DFT results

Pb1 Se1 Te4 Zn4 (No. 139) by DFT-LDA -> density of states within about 0.2 eV of the Fermi energy 0.427 states/eV per atom
La1 N1 Ni1 (No. 131) by rSCAN -> density of states within about 0.2 eV of the Fermi energy 0.400 states/eV per atom
Al1 In1 P1 Sb1 (No. 160), -3.6% equibiaxial strain in (0001), other strain components zero by r2SCAN meta-GGA -> density of states within about 0.2 eV of the Fermi energy 0.087 states/eV per atom, elastic strain energy 32.57 meV atom⁻¹, average of the two in-plane principal stresses (tension taken as positive) -5.617 GPa
Ca1 La1 (No. 164) by HSE06 hybrid DFT -> density of states within about 0.2 eV of the Fermi energy 1.129 states/eV per atom, mean Fermi speed 2.940 10⁵ m/s
In1 Sb1 Sn1 (No. 156) by WC -> density of states within about 0.2 eV of the Fermi energy 0.379 states/eV per atom, mean Fermi speed 9.682 10⁵ m/s
Cu2 Ni1 O2 Se2 Sr2 (No. 139) by r2SCAN meta-GGA -> density of states within about 0.2 eV of the Fermi energy 0.422 states/eV per atom, degree of spin polarisation around E<sub>F</sub> -43.40 %, highest spin magnetic moment among all atomic sites 0.958 Bohr magnetons [experimental value: ordered moment = 1.31 μB (for Ni, 5 K, powder neutron diffraction)]
IrN2 (Pnnm) by HSE06 hybrid DFT -> density of states within about 0.2 eV of the Fermi energy 0.284 states/eV per atom
Mg1 Ti5 (No. 187), 15 GPa by HSE03 -> density of states within about 0.2 eV of the Fermi energy 0.569 states/eV per atom
blue gold (AuIn<sub>2</sub>), -1.6% uniaxial deformation along [111] by DFT-LDA -> density of states within about 0.2 eV of the Fermi energy 0.342 states/eV per atom, mean Fermi speed 11.57 10⁵ m/s
Ga2 Gd1 Ir2 (No. 139), -1% uniaxial deformation along [001] by r2SCAN meta-GGA -> density of states within about 0.2 eV of the Fermi energy 0.441 states/eV per atom, degree of spin polarisation around E<sub>F</sub> -13.73 %, highest spin magnetic moment among all atomic sites 7.160 Bohr magnetons, elastic strain energy 0.885 meV atom⁻¹, tension-positive uniaxial stress -1.594 GPa
MgCu4Sn (F-43m), -2% biaxial strain in the (001) plane by r2SCAN meta-GGA -> density of states within about 0.2 eV of the Fermi energy 0.142 states/eV per atom, elastic strain energy 8.133 meV atom⁻¹, average of the two in-plane principal stresses (tension taken as positive) -4.684 GPa
Ag1 Au1 La1 Pd1 (No. 160) by HSE06 hybrid DFT -> density of states within about 0.2 eV of the Fermi energy 0.341 states/eV per atom, mean Fermi speed 6.335 10⁵ m/s
Ba2 La1 O6 Zr1 (No. 12) by optB88-vdW -> density of states within about 0.2 eV of the Fermi energy 1.079 states/eV per atom
Ag1 Au1 Mg2 (No. 123) by r2SCAN meta-GGA -> density of states within about 0.2 eV of the Fermi energy 0.267 states/eV per atom, mean Fermi speed 12.42 10⁵ m/s, direction-averaged Drude plasma frequency 8.335 eV, ω<sub>p</sub> ∥ c 8.309 eV, mean ρ<sub>0</sub> × λ over crystal directions 9.544 10⁻¹⁶ Ω m², in-plane ρ<sub>0</sub> × λ (⊥ c) 9.619 10⁻¹⁶ Ω m²
Ru1 Ti5 (No. 65), uniaxial [100] strain of +3%, laterally clamped by rev-vdW-DF2 -> density of states within about 0.2 eV of the Fermi energy 1.303 states/eV per atom
B1 In3 N2 P2 (No. 115) by r2SCAN meta-GGA -> density of states within about 0.2 eV of the Fermi energy 0.096 states/eV per atom